1. Fe2MnNi5Pt4 [P4mm], uniaxial strain ∥ [001]: +3%, transverse dimensions constant: PBEsol near-Fermi-level density of states (DOS, window half-width ≈ 0.4 eV) 0.896 states/eV per atom, spin polarization near EF -35.51 %, maximum local spin moment 3.495 Bohr magnetons, longitudinal stress in uniaxial tension (+) or compression (−) 8.207 GPa
2. ordered ZrSe0.5Te1.5 [P3m1]: rVV10 near-Fermi-level density of states (DOS, window half-width ≈ 0.4 eV) 0.420 states/eV per atom, Hill-averaged shear modulus GH 13.40 GPa, VRH Young's modulus 35.46 GPa, elastic stiffness c11 82.23 GPa, elastic stiffness c12 31.61 GPa, elastic stiffness c13 15.05 GPa
3. ordered CsNbI1.5Br1.5 [Amm2], +1% biaxial strain parallel to (001): HSE06@PBE computed E_gap 1.44 eV
4. HfMoO5 [Pm], pressurized to 2.5 GPa: PET-OMAD-S (machine-learned potential) cell volume per atom 12.5 Å³ per atom
5. ordered Co2In0.5Ga0.5 [P-6m2]: LDA cell volume per atom 11.9 Å³ per atom
6. ordered W0.5Mo0.5O3, sheet, +3% equibiaxial in-plane strain: rVV10 (remark: doubtful) ionization energy 9.05 eV
7. ordered Ta0.5Nb0.5Sb [Pc]: PBEsol enthalpy of formation -0.11 eV atom⁻¹
8. EuNi2Si [Pnma]: PBE+U cell volume per atom 16.5 Å³ per atom
9. ordered Cd0.5Mg0.25Zn0.25S [P2221]: PBEsol computed Eg (direct) 1.733 eV
10. hexagonal GePd2 [P-62m], +4.5% biaxial strain parallel to (10-10): r2SCAN+rVV10 near-Fermi-level density of states (DOS, window half-width ≈ 0.2 eV) 0.234 states/eV per atom
11. chalcopyrite As2CdGe, +0.75% biaxial strain parallel to (001): r²SCAN length of lattice vector a 6.029 Å, lattice parameter c 11.20 Å, crystallographic density Dx 5.461 g cm⁻³, average nearest-neighbor distance ⟨dNN⟩ 2.502 Å, shortest As–neighbor distance in the first coordination shell 2.450 Å, longest center-to-vertex distance in the As coordination polyhedron 2.659 Å [expt.: unstrained As2CdGe (I-42d): a = 5.943 Å; unstrained As2CdGe (chalcopyrite, I-42d): density = 5.6 g/cm³ (298 K, crystalline)]
12. cubic perovskite CaSnO3 [Pm-3m]: RPBE cell volume per atom 14.0 Å³ per atom [expt.: volume = 12.28 Å³/atom (diffraction)]
13. fluorite-type NiSi2, pressurized to 3 GPa: r²SCAN near-Fermi-level density of states (DOS, window half-width ≈ 0.2 eV) 0.268 states/eV per atom, average Fermi velocity 6.586 10⁵ m/s
14. wurtzite InN [P63mc], pressurized to 1.5 GPa: PBE+D3(BJ) computed E_gap 0.00 eV [expt.: InN (P63mc) at ambient pressure: band gap = 0.7 eV (300 K, direct)]
15. O6Si2Sn [C2], +0.8% biaxial strain parallel to (001): PBEsol elastic strain energy 0.061 meV atom⁻¹, average in-plane stress (tensile positive) 0.432 GPa
16. cubic double perovskite Ba2FeMoO6: PBE cell volume per atom 13.5 Å³ per atom [expt.: volume = 13.13 Å³/atom (diffraction)]
17. W6PtAl [Pm-3], +0.5% biaxial strain in the (001) plane: EAM (force field) elastic strain energy 1.473 meV atom⁻¹, average in-plane stress (tensile positive) 2.813 GPa
18. Ga9In2N12Y [P1], -3% biaxial strain parallel to (010): PBE length of lattice vector a 6.133 Å, lattice parameter b 6.746 Å, lattice parameter c 8.283 Å, crystallographic density Dx 6.186 g cm⁻³, average nearest-neighbor distance ⟨dNN⟩ 1.960 Å, shortest In–neighbor distance in the first coordination shell 2.090 Å
19. GaGeLu [P-6m2], using the NdGaGe cell parameters: PBE near-Fermi-level density of states (DOS, window half-width ≈ 0.2 eV) 0.488 states/eV per atom, average Fermi velocity 5.966 10⁵ m/s
20. ordered In0.5Ga0.5N [Cm], uniaxial strain ∥ [100]: +1.6%, transverse dimensions constant: PBE (remark: doubtful: the gap is so narrow that the bands may be inverted) hole effective mass mh* harmonically averaged over directions 0.113 m₀
21. Ga3Al2Sb2As3 [Imm2]: PET-MAD-S 1.6 (machine-learned potential) Hill-averaged shear modulus GH 35.75 GPa, VRH Young's modulus 89.18 GPa, Poisson's ratio (Voigt–Reuss–Hill average) 0.247, empirical Vickers hardness estimate 5.398 GPa, polycrystalline longitudinal sound velocity 4.698 km s⁻¹, aggregate shear-wave velocity VS 2.722 km s⁻¹
22. cubic CsF3Pb, -0.75% axial strain in the [001] direction: HSE06 computed E_gap 3.66 eV
23. Ag2BiCu [Fm-3m], pressurized to 8 GPa: PET-MAD-S 1.6 (machine-learned potential) cell volume per atom 17.9 Å³ per atom
24. TiTaSiGe [Pmm2], -1.6% biaxial strain in the (010) plane: PET-OMAD-S (machine-learned potential) elastic strain energy 3.299 meV atom⁻¹, average in-plane stress (tensile positive) -2.225 GPa
25. CrNiAs [P-62m]: PBE magnetization M 1.00 μB/atom [expt.: net moment = 0.37 μB/atom (at 4.2 K, from magnetisation, by an Arrott plot, on a polycrystal)]
26. rock-salt AgCl [Fm-3m], +0.75% axial strain in the [110] direction: PBEsol+D3 elastic strain energy 0.044 meV atom⁻¹, longitudinal stress in uniaxial tension (+) or compression (−) 0.166 GPa
27. PbSi2N4 [I-42d]: r2SCAN0 computed E_gap 3.00 eV
28. MnTi2SnO6 [R3], +1% biaxial strain in the (0001) plane: PBEsol length of lattice vector a 5.289 Å, lattice parameter c 14.48 Å, crystallographic density Dx 5.189 g cm⁻³, average nearest-neighbor distance ⟨dNN⟩ 1.967 Å, shortest Sn–neighbor distance in the first coordination shell 2.376 Å, longest center-to-vertex distance in the Sn coordination polyhedron 2.488 Å
29. ZrGeO4 [I-4m2], +4.5% biaxial strain in the (110) plane: PBEsol+D3(BJ)-ATM cell volume per atom 12.7 Å³ per atom [expt.: unstrained ZrGeO4 (I41/a): volume = 10.41 Å³/atom (diffraction)]
30. O8Si2SnZr [I-4m2]: PBEsol computed Eg (direct) 2.809 eV
31. Co3Ir3MoTa [Amm2], -1.5% biaxial strain parallel to (010): PBE near-Fermi-level density of states (DOS, window half-width ≈ 0.2 eV) 0.705 states/eV per atom
32. wurtzite-derived N2SiZn, +1.5% axial strain in the [100] direction: PBEsol effective mass of electrons 0.33 m₀